{"compound": "CoPtBr6", "space_group": "C2/m", "system": "spins ferromagnetic", "method": "DFT (LDA)", "remark": "doubtful: it includes the strain energy of another functional's geometry", "formation energy per atom [eV/atom]": -0.52}
{"compound": "wurtzite HgSe", "method": "OFR2", "formation energy per atom [eV/atom]": -0.22, "expt.": "HgSe (F-43m): formation enthalpy -46 kJ/mol (298 K, thermochemical tables)"}
{"compound": "cubic In2OTi6", "space_group": "Fm-3m", "method": "MS0", "remark": "doubtful: it includes the strain energy of another functional's geometry", "formation energy per atom [eV/atom]": -0.82}
{"compound": "hexagonal MgS", "space_group": "P6_3mc", "system": "starting from the P63mc structure", "method": "DFT-PBEsol", "formation energy per atom [eV/atom]": -1.42, "expt.": "MgS (Fm-3m): formation enthalpy -346 kJ/mol (298.15 K)"}
{"compound": "tetragonal FeIrZr2", "space_group": "P4/mmm", "method": "DFT (LDA)", "remark": "doubtful: it includes the strain energy of another functional's geometry", "formation energy per atom [eV/atom]": -0.52}
{"compound": "tetragonal Cu8W", "space_group": "I4/mmm", "method": "PET-OMat-S (machine-learned potential)", "formation energy per atom [eV/atom]": 0.22}
{"compound": "tetragonal Ca2O4Rh", "space_group": "I4/mmm", "method": "MACE-MPA-0 (machine-learned potential)", "formation energy per atom [eV/atom]": -2.08}
{"compound": "Ba2MoO5", "space_group": "I4mm", "method": "DFT-r2SCAN", "formation energy per atom [eV/atom]": -2.77}
{"compound": "tetragonal Fe4Pd4Pt5", "space_group": "I4/m", "method": "DFT-PBEsol", "formation energy per atom [eV/atom]": -0.14}
{"compound": "tetragonal Au2S4SiZn", "space_group": "I-4", "method": "WC", "formation energy per atom [eV/atom]": -0.39}
{"compound": "cubic Mo3Pd", "space_group": "Pm-3n", "method": "DFT-PBEsol", "formation energy per atom [eV/atom]": 0.06}
{"compound": "hexagonal Pd2SbZr", "space_group": "P6_3/mmc", "method": "AM05", "formation energy per atom [eV/atom]": -0.73}
{"compound": "monoclinic Ba2SSe3Si", "space_group": "P2_1/m", "method": "SevenNet-l3i5+D3(BJ) (machine-learned potential)", "formation energy per atom [eV/atom]": -1.56}
{"compound": "orthorhombic BCCoSc", "space_group": "Pmc2_1", "method": "DFT-HSE06", "formation energy per atom [eV/atom]": -0.23}
{"compound": "Ag2CuSbTe4", "space_group": "I-4", "method": "LAK", "remark": "doubtful: it includes the strain energy of another functional's geometry", "formation energy per atom [eV/atom]": -0.11}
{"compound": "monoclinic Ca2In4LaSi4Y", "space_group": "C2/m", "method": "DFT-HSE06", "formation energy per atom [eV/atom]": -0.36}
{"compound": "tetragonal AlMn3Nb2", "space_group": "P4/mmm", "method": "DFT-PBEsol", "formation energy per atom [eV/atom]": -0.16}
{"compound": "orthorhombic Mg2N4PV", "space_group": "Fmm2", "method": "DFT-HSE06", "remark": "doubtful: it includes the strain energy of another functional's geometry", "formation energy per atom [eV/atom]": -0.89}
{"compound": "orthorhombic GePd2SiTa2", "space_group": "Pmc2_1", "method": "vdW-DF2", "formation energy per atom [eV/atom]": -0.22}
{"compound": "rhombohedral BaTiO3", "space_group": "R3m", "method": "RPA@r2SCAN", "formation energy per atom [eV/atom]": -3.37, "expt.": "BaTiO3 (P4mm): formation enthalpy -1659.8 kJ/mol (298 K)"}
{"compound": "tetragonal AgMn2Sc3", "space_group": "P4/mmm", "method": "DFT-PBEsol", "formation energy per atom [eV/atom]": -0.03}
{"compound": "tetragonal Fe2MnNi2Pt", "space_group": "P4mm", "method": "DFT-r2SCAN", "remark": "doubtful", "formation energy per atom [eV/atom]": -0.22}
{"compound": "monoclinic Br3Cl2GeITl2", "space_group": "Cm", "method": "DFT-r2SCAN", "remark": "doubtful: it includes the strain energy of another functional's geometry", "formation energy per atom [eV/atom]": -0.90}
{"compound": "tetragonal Ag6AlCd", "space_group": "P4/mmm", "method": "DFT (LDA)", "formation energy per atom [eV/atom]": -0.08}
{"compound": "trigonal ordered VS0.8Se1.2", "space_group": "P3m1", "method": "MS0", "remark": "doubtful: it includes the strain energy of another functional's geometry", "formation energy per atom [eV/atom]": -0.74}
{"compound": "cubic Se2Te", "space_group": "Pa-3", "method": "PET-OMat-S (machine-learned potential)", "remark": "doubtful: it includes the strain energy of another functional's geometry", "formation energy per atom [eV/atom]": 0.18}
{"compound": "orthorhombic AgNa2P", "space_group": "Cmcm", "method": "DFT (LDA)", "remark": "doubtful: it includes the strain energy of another functional's geometry", "formation energy per atom [eV/atom]": -0.35}
{"compound": "monoclinic Cl6RbV", "space_group": "C2/m", "method": "vdW-DF-C09", "formation energy per atom [eV/atom]": -1.55}
{"compound": "tetragonal As3CoLa2Rh4", "space_group": "P-4m2", "method": "DFT-PBEsol", "formation energy per atom [eV/atom]": -0.83}
{"compound": "tetragonal Fe2PbSi", "space_group": "P4/mmm", "method": "DFT-r2SCAN", "remark": "doubtful", "formation energy per atom [eV/atom]": 0.34}
{"compound": "monoclinic AlGaN4Sc2", "space_group": "Cm", "method": "PET-OMAD-S+D3(BJ) (machine-learned potential)", "formation energy per atom [eV/atom]": -1.49}
{"compound": "monoclinic Nb2Pt2S7Te", "space_group": "Pm", "method": "DFT-r2SCAN", "remark": "doubtful: it includes the strain energy of another functional's geometry", "formation energy per atom [eV/atom]": -0.66}